Simulation summary

Calculations on In [I4/mmm] with DFT-PBEsol yield a volume of 25.6 Å³/atom. Experiment gives it a volume of 26.02 Å³/atom (diffraction). Calculations on C40 chromium disilicide with DFT-PBEsol yield a volume of 11.6 Å³/atom. Experiment gives CrSi2 (P6222) a volume of 12.02 Å³/atom (diffraction). With DFT-r2SCAN, we obtain for Sr3Ir2O7 [Ccce] (+1% uniaxial strain along [100]) a volume of 13.3 Å³/atom. Calculations on AgSbSe2 [P4/mmm] (-0.75% uniaxial strain along [110]) with DFT-r2SCAN yield a volume of 23.4 Å³/atom. Calculations on rhombohedral Ru2CoPtSi8 [R3m] with DFT-PBEsol yield a volume of 14.4 Å³/atom. With rSCAN, we obtain for rock-salt scandium nitride (under 20 GPa pressure) a volume of 10.5 Å³/atom. In experiments on ScN (Fm-3m) at ambient pressure, the volume is 11.46 Å³/atom (diffraction). Calculations on GeSi5N8 [Pm] (-1.6% biaxial strain in the (010) plane) with GFN1-xTB (tight binding) yield a volume of 11.3 Å³/atom. With SCAN, we obtain for hexagonal NiCu [P-6m2] a volume of 10.7 Å³/atom. Calculations on trigonal GaAl2Sb3 [P3m1] with DFT-PBEsol yield a volume of 29.1 Å³/atom. With optB88-vdW, we obtain for HfTaVC3 [C2/c] a volume of 11.0 Å³/atom. Calculations on tetragonal ordered SrHf0.5Ti0.5O3 [I4/m] (+3% isotropic strain within the (110) plane) with PBEsol+U yield a volume of 13.3 Å³/atom. Calculations on cubic perovskite potassium magnesium fluoride with MACE-MPA-0 (machine-learned potential) yield a volume of 13.3 Å³/atom. In the lab, KMgF3 (Pm-3m) shows a volume of 12.70 Å³/atom (diffraction). With DFT (LDA), we obtain for orthorhombic Cu3TaSe2S2 [Cmm2] (-1% isotropic strain within the (001) plane) a volume of 19.8 Å³/atom. Calculations on YAlO3 [R-3c] (-0.5% biaxial strain in the (0001) plane) with MACE-MPA-0 (machine-learned potential) yield a volume of 10.3 Å³/atom. Measurements on unstrained YAlO3 (P63/mmc) find a volume of 12.34 Å³/atom (diffraction). With RPBE, we obtain for cubic double perovskite BYNO a volume of 15.9 Å³/atom. In experiments on Ba2YNbO6 (Fm-3m), the volume is 14.99 Å³/atom (diffraction). With DFT-PBEsol, we obtain for orthorhombic AgNiCu2Al4 [Pmmm] a volume of 13.4 Å³/atom. With MACE-MPA-0 (machine-learned potential), we obtain for orthorhombic FeCoNi2B4 [Pmm2] (20% unlike-species pairs, Pmm2 ordering) a volume of 7.9 Å³/atom. Calculations on rhombohedral Pb2ZrNbO6 [R3m] with SevenNet-0 (machine-learned potential) yield a volume of 14.6 Å³/atom. With DFT-PBE, we obtain for monoclinic ordered Sc0.25Ga0.25Al0.5N [Cm] a volume of 11.9 Å³/atom. With DFT-PBE, we obtain for ZrGeO4 [Cmmm] a volume of 11.4 Å³/atom. Measurements on ZrGeO4 (I41/a) find a volume of 10.41 Å³/atom (diffraction). With DFT-PBEsol, we obtain for orthorhombic Ag6ZnSn [Pmm2] (+2.4% isotropic strain within the (100) plane) a volume of 17.5 Å³/atom. With DFT-PBEsol, we obtain for rock-salt hafnium nitride [Fm-3m] (-1.2% isotropic strain within the (001) plane) a volume of 11.1 Å³/atom. Experiment gives unstrained HfN (Fm-3m) a volume of 11.53 Å³/atom (diffraction). With PBE+U, we obtain for GdNiZn2Al2 [Cmcm] a volume of 17.2 Å³/atom. With SCAN, we obtain for tetragonal ordered Ga0.5Al0.5P0.25As0.75 [P-4m2] a volume of 22.2 Å³/atom.